Simulation summary

* CaPb4TeSe4 [I4/m]: GGA-PBEsol mean atomic volume 29 Å³ per atom
* ZrPbO4 [I41md]: GGA-PBEsol mean atomic volume 13 Å³ per atom
* LaCuS2 [Pnma]: HSE06 mean atomic volume 24 Å³ per atom; vs measured: LaCuS2 (P21/c): volume = 20.70 Å³/atom (diffraction)
* Nb6FeAs2 [P-62m]: GGA-PBEsol mean atomic volume 16 Å³ per atom
* Pb2Sn2SSe3 [C2/m]: PET-MAD-S 1.6 (machine-learned potential) mean atomic volume 28 Å³ per atom
* CsPdTe [C2/m]: r²SCAN mean atomic volume 37 Å³ per atom
* ScAg2Zn [Cmcm]: GGA-PBEsol mean atomic volume 17 Å³ per atom
* ZrTi3N4 [I4/mmm]: GGA-PBEsol mean atomic volume 10 Å³ per atom
* Pt2Cu3 [P4_2/m]: PET-OMAD-S (machine-learned potential) mean atomic volume 13 Å³ per atom
* BaSr [P-3m1]: PET-OMAD-S (machine-learned potential) mean atomic volume 55 Å³ per atom
* CuAgO2 [I4_122]: SevenNet-0 (machine-learned potential) mean atomic volume 13 Å³ per atom; vs measured: CuAgO2 (R-3m): volume = 12.39 Å³/atom (diffraction)
* Pd5Te [C2/m]: GGA-PBEsol mean atomic volume 16 Å³ per atom
* Au12In3Sb [Fmm2]: GGA-PBEsol mean atomic volume 18 Å³ per atom
* Mg2HgZnSe4 [I-4]: HSE12s mean atomic volume 26 Å³ per atom
* Hg2Zn2S3Te [P3m1]: r²SCAN mean atomic volume 25 Å³ per atom
* BaCaCdPAs [Cmc21]: PET-MAD-S 1.6 (machine-learned potential) mean atomic volume 27 Å³ per atom
* BaMgPb [P4/nmm]: HSE06 mean atomic volume 34 Å³ per atom
* Si4CGe3 [P-4m2]: GFN1-xTB (tight binding) mean atomic volume 19 Å³ per atom
* LaPd2Ga [R-3m]: GGA-PBEsol mean atomic volume 20 Å³ per atom
* CoNi [P-6m2]: EAM (force field) mean atomic volume 11 Å³ per atom
* Ca3LaY4C16 [I4mm]: PET-OMAD-S (machine-learned potential) mean atomic volume 14 Å³ per atom
* Ni3ZnAl2 [P4/mmm]: r²SCAN mean atomic volume 12 Å³ per atom
* Cs2BaI4 [C2/m]: PET-MAD-S 1.6 (machine-learned potential) mean atomic volume 52 Å³ per atom
* CaAl2O4 [P2_1/m]: r²SCAN mean atomic volume 10 Å³ per atom; vs measured: CaAl2O4 (P21/c): volume = 12.73 Å³/atom (diffraction)